We ran rev-vdW-DF2 on Mo2Se3Te (#44) (+1.5% biaxial strain in the (010) plane) and found that its orientationally averaged effective hole mass (harmonic average) is 1.032 m₀, its strain energy E_s is 5.453 meV atom⁻¹ and its mean in-plane stress σ_∥ (positive = tensile) is 2.723 GPa.
As measured, MnPdSb (F-43m) has an ordered moment of 3.95 μB (for Mn, XMCD sum rules). We ran PBEsol on half-Heusler MnPdSb (#216) (spins ferromagnetic) and found that its D(E) averaged from about 0.4 eV below to about 0.4 eV above E_F is 0.310 states/eV per atom, its spin polarization around the Fermi energy is 47.23 % and its largest on-site spin moment is 3.932 μB.